First-principles data

SnSSe (C2/m) | LDA | calculated bandgap 0.56 eV [expt.: SnSSe (alloy, P-3m1): band gap 1.59 eV (nanostructure, diffuse reflectance)]
cubic SrTiO3 (Pm-3m), started as Pmmm | PBEsol | energy relative to the Pm3̄m phase -0.04 meV per atom | Hill-averaged Poisson ratio 0.238 | polycrystalline longitudinal sound velocity 8.140 km/s | vt (polycrystal) 4.773 km/s | θD from elastic constants 691.4 K [expt.: Poisson's ratio 0.232 (bulk), longitudinal speed of sound 8.03 km/s (perovskite structure, polycrystal), transverse speed of sound 4.78 km/s (perovskite structure, polycrystal), Debye temperature 490 K]
ordered Hg₀.₅Zn₀.₅Se₀.₅Te₀.₅ (R3m), -3% biaxial strain in the (10-10) plane | LDA (remark: without LO-TO splitting) | top zone-centre optical mode 197 1/cm
BaYCuCoO₅ (P4mm), +2% uniaxial strain along [100] | PBEsol (remark: doubtful) | electronic density of states near the Fermi level (within about 0.2 eV) 0.406 states/eV per atom | spin polarization ratio near the Fermi energy -33.07 % | strain energy 2.855 meV per atom
C15 MgZn₂ (Fd3̄m) | PBEsol | theoretical density 5.406 g/cm3 | avg. NN distance rNN 2.711 Å | lattice constant a 7.250 Å | Mg-site bond length averaged over the 16 nearest neighbours 3.039 Å [expt.: MgZn2 (η', distorted Ni2In (B8_2) type, P21/m): density 4.34 g/cm³ (density from lattice constants, precipitate in Al-Zn-Mg alloy, electron diffraction)]
Ag₂PdH₄ (I4/mmm) | PBE | formation energy per atom 0.18 eV/atom
MoSbS₃ (P3m1) | rSCAN | electronic density of states near the Fermi level (within about 0.2 eV) 0.436 states/eV per atom
chromium(III) nitride (Fm3̄m), on the lattice of NbN | revPBE | average vF 2.357 10⁵ m/s | spin polarization ratio near the Fermi energy 80.04 % | maximum local spin moment 2.749 μ_B [expt.: unstrained CrN (phase not stated): ordered moment 2.36 μB (for Cr, 4.2 K, low-temperature distorted phase, neutron diffraction)]